Simulation summary

With DFT-r2SCAN, we obtain for Ti3In (I4/mmm) a volume of 18.0 Å³ per atom.
With PET-OMat-S (machine-learned potential), we obtain for IrPd (P4/mmm) a volume of 14.8 Å³ per atom.
Calculations on tetragonal SrHfO3 (I4/mcm) (+3% biaxial strain in the (100) plane) with PET-OMat-S (machine-learned potential) yield a volume of 14.4 Å³ per atom.
Calculations on I2Br (P1) with rVV10 yield a volume of 40.7 Å³ per atom.
With DFT-PBEsol, we obtain for Ge3As4 (Fd-3m) a volume of 22.0 Å³ per atom.
With DFT-r2SCAN, we obtain for HfNiSi (I4/mmm) a volume of 14.6 Å³ per atom.
With DFT-r2SCAN, we obtain for CdIn2GeO6 (R-3) a volume of 12.1 Å³ per atom.
Calculations on Ga3Al3P2Sb4 (P3m1) (-0.75% uniaxial strain along [11-20]) with PET-OMat-S (machine-learned potential) yield a volume of 26.8 Å³ per atom.
Measurements on CuSiO3 (R-3) find a volume of 15.50 Å³/atom (diffraction). With r2SCAN+D3(BJ), we obtain for CuSiO3 (Pmma) (remark: not the ground state) a volume of 11.2 Å³ per atom.
With PET-OMAD-S+D3(BJ) (machine-learned potential), we obtain for Ba2HfSe4 (I4/mmm) (+1.5% biaxial strain in the (001) plane) a volume of 29.8 Å³ per atom.
With r2SCAN-L, we obtain for MgSi (Pnma) a volume of 18.6 Å³ per atom.
With vdW-DF-cx, we obtain for RbKPdC2 (P3m1) a volume of 25.0 Å³ per atom.
Calculations on K2Li4BiSb (Pmm2) (-0.75% uniaxial strain along [001]) with DFT-PBEsol yield a volume of 27.5 Å³ per atom.
Calculations on B4P2AsSb (P3m1) with DFT-r2SCAN yield a volume of 13.7 Å³ per atom.
With DFT-PBEsol, we obtain for ZnCd5O6 (P31m) a volume of 15.3 Å³ per atom.
In experiments on ScAgSn (P-62m), the volume is 20.94 Å³/atom (293 K, diffraction). With DFT-PBEsol, we obtain for ScAgSn (F-43m) a volume of 22.1 Å³ per atom.
With DFT-HSE06, we obtain for L21 MnCo2Al (remark: doubtful) a volume of 13.4 Å³ per atom.
With optB88-vdW, we obtain for Sr2Mg2SiGe (P4mm) (-1.5% uniaxial strain along [110]) a volume of 26.2 Å³ per atom.
Calculations on Ba2SeH2 (I4/mmm) (+0.5% biaxial strain in the (100) plane) with DFT-HSE06 yield a volume of 24.4 Å³ per atom.
With MACE-MPA-0 (machine-learned potential), we obtain for CaScNi2Al4 (Amm2) a volume of 16.9 Å³ per atom.
With DFT-r2SCAN, we obtain for Mg2SeTe (R-3m) (-2.4% biaxial strain in the (0001) plane) a volume of 22.5 Å³ per atom.
With r2SCAN-L, we obtain for TiMo2RuN4 (P-3m1) a volume of 10.0 Å³ per atom.
Calculations on Hf4FeNi (P4/mmm) with DFT-r2SCAN yield a volume of 17.6 Å³ per atom.
Calculations on BSiGeP (Cc) with WC yield a volume of 15.9 Å³ per atom.